Computed values

Task: estimate the DFT-PBEsol result for Zn(Ag) in orthorhombic Ag₂LiRbBr₄ in I222, no. 23 (1 in 8).
Answer: cell spin magnetic moment 0.996 Bohr magnetons and highest spin moment of any atom 0.199 Bohr magnetons

Q: What does r2SCAN+D3(BJ) give for neutral V(Sr) (4-fold site) in orthorhombic Ag₃Sr₅ in Fmmm, no. 69 (32-atom cell)?
A: The average DOS within approximately ±0.4 eV of the Fermi level is 0.679 states/eV per atom.

Task: estimate the hybrid DFT (HSE06) result for an atomically thin sheet of RhPoBr.
Answer: calculated largest gap near E_F 2.134 eV and calculated HOMO-LUMO gap 2.134 eV

Q: What does vdW-DF-cx give for a sheet of CuP2BiSe6 in R-3 (1 layer) (remark: doubtful)?
A: The electron affinity is 4.34 eV.

Task: estimate the OFR2 result for triclinic Cs₃Te₂Se₂(110) in P-1, no. 2 (13.1 Å film).
Answer: E_vac − E_F 3.48 eV

Q: What does hybrid DFT (HSE06) give for Br substituting for Cl (site 1 of 2) in Na2PbMnCl6 in R3 (1 in 24)?
A: The calculated largest gap near E_F is 4.456 eV, the calculated HOMO-LUMO gap is 4.456 eV, the cell spin magnetic moment is 20 Bohr magnetons and the highest spin moment of any atom is 4.629 Bohr magnetons.

Task: estimate the vdW-DF2 result for neutral Pdᵢ in orthorhombic PdRb₂F₂Cl₂ in Cmmm, no. 65 (28-atom cell) (remark: doubtful: the moment doesn't fit the electron count, so bands are partly filled on this k-mesh).
Answer: cell spin magnetic moment 0.667 Bohr magnetons and highest spin moment of any atom 0.246 Bohr magnetons

Task: estimate the HISS result for the (100) surface of YPt2GaGe in P4/nmm (8.3 Å film).
Answer: calculated band gap 0.00 eV

Q: What does rMS-RPBEl give for trigonal Zr₃SSe₃Te₂ in P3m1, no. 156?
A: The average DOS within approximately ±0.4 eV of the Fermi level is 0.228 states/eV per atom.

Q: What does r2SCAN+rVV10 give for tetragonal Mn₂TaTi₃ in P4/mmm, no. 123?
A: The average DOS within approximately ±0.2 eV of the Fermi level is 0.997 states/eV per atom.

Task: estimate the vdW-DF3-opt2 result for trigonal ZrY₂N₃(10-10) in P-3m1, no. 164 (5.8 Å film) (remark: doubtful: it includes the strain energy of another functional's geometry).
Answer: surface energy σ 2.44 J/m2

Q: What does rev-vdW-DF2 give for tetragonal Al₄NiCoRu₂(100) in I4/mmm, no. 139 (10.4 Å film)?
A: The E_vac − E_F is 5.01 eV.

Q: What does DFT (r2SCAN) give for monoclinic TiZrN(010) in C2/m, no. 12 (6.3 Å film)?
A: The surface energy σ is 2.35 J/m2.

Task: estimate the r2SCAN+SOC result for neutral Cᵢ in orthorhombic PtMo₁₂Si₃ in Pmmm, no. 47 (32-atom cell).
Answer: average DOS within approximately ±0.4 eV of the Fermi level 0.486 states/eV per atom

Q: What does DFT (r2SCAN) give for neutral V(N) (site 5 of 7) in monoclinic Al₂InSc₄N₇ in Cm, no. 8 (42-atom cell, from the pure elements)?
A: The formation energy is 3.74 eV.

Q: What does HISS give for a neutral Ba vacancy in BaFeCoP2 in I-4m2 (25-atom cell)?
A: The average DOS within approximately ±0.4 eV of the Fermi level is 0.187 states/eV per atom.

Q: What does hybrid DFT (HSE06) give for hexagonal CuPt₂ in P6₃/mmc, no. 194?
A: The calculated band gap is 0.00 eV.

Task: estimate the r2SCAN+rVV10 result for the (11-20) surface of FePd3 in R-3m (4.1 Å film).
Answer: E_vac − E_F 4.55 eV

Q: What does DFT (LDA) give for the (100) surface of SrZn2Ge2 in P4/nmm (4.3 Å film) (remark: doubtful)?
A: The average DOS within approximately ±0.2 eV of the Fermi level is 0.551 states/eV per atom.

Task: estimate the DFT-PBEsol result for the (11-20) surface of Cs2SnHgBr6 in R-3 (12.0 Å film).
Answer: calculated lowest direct band-gap energy E_dir 1.364 eV

Q: What does MACE-MPA-0 (machine-learned potential) give for orthorhombic AgNi₆Ir in Fmmm, no. 69?
A: The volume per atom is 12.3 Å3/atom.

Q: What does DFT (r2SCAN) give for hexagonal Sn₆V₆La in P6/mmm, no. 191?
A: The E_f is -0.22 eV atom⁻¹.

Task: estimate the DFT-PBEsol result for K(Sr) (site 2 of 2) in pseudowollastonite-type strontium metasilicate (1 in 6).
Answer: calculated largest gap near E_F 4.673 eV and calculated HOMO-LUMO gap 0.000 eV

Q: What does hybrid DFT (HSE06) give for Rh(Nb) in L12 Ru₃Nb (1 in 8) (remark: doubtful: it includes the strain energy of another functional's geometry)?
A: The ΔE_sub is 1.69 eV.

Q: What does hybrid DFT (HSE06) give for AgIn2SbTe2 in Cmc21?
A: The calculated lowest direct band-gap energy E_dir is 0.525 eV.

Q: What does DFT-PBEsol give for neutral V(As) in tetragonal GaPd₇As₂ in I4/mmm, no. 139 (30-atom cell, from the pure elements)?
A: The formation energy is 2.27 eV.

Q: What does BEEF-vdW give for monoclinic La₆NSe₃S₂(010) in C2/m, no. 12 (18.4 Å film)?
A: The E_vac − E_F is 3.03 eV.

Q: What does TM give for a (100) film of Ba2Ag (about 12 Å thick, with Cd for the outermost Ag)?
A: The E_vac − E_F is 2.80 eV.

Q: What does DFT (r2SCAN) give for tetragonal MnCeSi in P4/nmm, no. 129?
A: The cell parameter a is 4.150 angstrom and the lattice constant c is 6.435 angstrom.
In the lab, it shows a = 4.125 Å.

Q: What does hybrid DFT (HSE06) give for tetragonal Hf₅N₄(100) in I4/m, no. 87 (10.6 Å film)?
A: The E_vac − E_F is 2.73 eV.

Task: estimate the hybrid DFT (HSE06) result for a neutral Ge interstitial in CaGe2P2 in R-3m (35-atom cell).
Answer: average DOS within approximately ±0.4 eV of the Fermi level 0.140 states/eV per atom

Task: estimate the MS2 result for monoclinic Sn₁₆Au₂PdAg in P2, no. 3.
Answer: average DOS within approximately ±0.4 eV of the Fermi level 0.415 states/eV per atom